Calculated properties

| Crystal | Symmetry | Case | Theory | Remark | Result | measured |
|---|---|---|---|---|---|---|
| ordered W0.5Mo0.5S1.75Se0.25 | No. 8 | sulfur-site antimony (site 4 of 7), site fraction 1/14 | PBE | doubtful: the moment doesn't fit the electron count, so bands are partly filled on this k-mesh | calculated largest Eg near the Fermi energy 0.674 eV; calculated energy gap between occupied and unoccupied states 0.000 eV | - |
| ordered Ge0.5Si0.5O2(100) slab | No. 113 | t_film = 4.3 Å | PBEsol | - | conduction band minimum below the vacuum level 5.57 eV | - |
| ordered Si0.25Ge0.75O2 | No. 71 | neutral oxygen vacancy (site 1 of 3), simulation box of 36 atoms | HSE06@PBE | - | calculated largest Eg near the Fermi energy 2.651 eV; calculated energy gap between occupied and unoccupied states 2.651 eV | - |
| CaC2(001) slab | No. 139 | t_film = 9.5 Å | LDA | doubtful: it includes the strain energy of another functional's geometry | surface energy 0.93 J/m^2 | - |
| Ag(111) slab | - | t_film = 12.0 Å | PBE | - | average distance from each atom to its closest neighbor 2.924 Å; film thickness measured between the outermost atomic centers 9.540 Å; shortest interatomic distance 2.919 Å | - |
| Pt2Al3Ga | Pn-3m | - | r2SCAN | - | V/N 17.2 Å^3/atom | - |
| As2Se3 | No. 12 | sheet, number of layers: 1 | PET-OMat-S (machine-learned potential) | doubtful: it includes the strain energy of another functional's geometry | formation energy -0.11 eV per atom | - |
| LaSi2NbO8(100) slab | No. 119 | t_film = 10.3 Å | optB88-vdW | - | conduction band minimum below the vacuum level 4.63 eV | - |
| B20 RhSi | No. 198 | - | PBE | - | lattice parameter along the a axis 4.718 Å; crystallographic density Dx 8.287 g/cc; average distance from each atom to its closest neighbor 2.498 Å; shortest interatomic distance 2.498 Å | a = 4.675 Å, density = 8.513 g/cm³ (cubic) |
| Cd3In(10-10) slab | No. 166 | t_film = 3.9 Å | PBEsol | - | WF 3.68 eV | - |
| CdZnSeTe | P3m1 | (11-20) surface, 4.4 Å film | PBE+D3(BJ) | doubtful: it includes the strain energy of another functional's geometry | surface energy 0.36 J/m^2 | - |
| Ca2Pb3Sb3 | No. 115 | - | LDA | - | N(E) within ~0.4 eV of EF 0.574 states/eV per atom | - |
| YHg(110) slab | No. 221 | t_film = 10.4 Å | optB88-vdW | doubtful | N(E) within ~0.2 eV of EF 1.296 states/eV per atom | - |
| NaHS | No. 11 | neutral interstitial hydrogen, simulation box of 36 atoms | LAK | - | total spin moment ms of the cell 1 μB; largest on-site spin moment 0.309 μB | - |
| Ba2SeSO6 | No. 6 | - | MACE-MPA-0+D3(BJ) (machine-learned potential) | - | V/N 17.2 Å^3/atom | - |
| TiPdSi2(010) slab | No. 26 | t_film = 4.8 Å | MACE-MPA-0 (machine-learned potential) | - | surface energy 1.36 J/m^2 | - |
| PAsO4 | No. 62 | sheet, 2-layer | optB88-vdW | - | E_vac − E_VBM 8.73 eV | - |
| GaNi2Al | Fm-3m | neutral Ga vacancy, 32-atom cell | PBE | - | N(E) within ~0.4 eV of EF 0.495 states/eV per atom | - |
| Sn2S3Te | Ima2 | neutral S vacancy (site 2 of 2), 24-atom cell | PBEsol | - | N(E) within ~0.4 eV of EF 0.196 states/eV per atom | - |
| InScS3(10-10) slab | No. 194 | t_film = 14.4 Å | LDA | doubtful: it includes the strain energy of another functional's geometry | surface energy 0.63 J/m^2 | - |
| HfO2 | - | (100) film, thickness ≈ 10 Å, S substituted for the outermost O | HSE06@PBE | - | calculated band-gap energy 2.63 eV | - |
| Li4H8O4I3Cl | No. 6 | - | HSE06@PBE | - | calculated band-gap energy 4.63 eV | - |
| ordered Zr0.5Ti0.5Se2 | No. 10 | neutral interstitial selenium, simulation box of 24 atoms | PBE+D3(BJ) | - | largest displacement magnitude among host-lattice atoms 0.283 Å | - |
| Al8C3Si3 | P-1 | neutral Al vacancy (site 1 of 4), 28-atom cell, from the pure elements | PBEsol | doubtful | E_form 0.56 eV | - |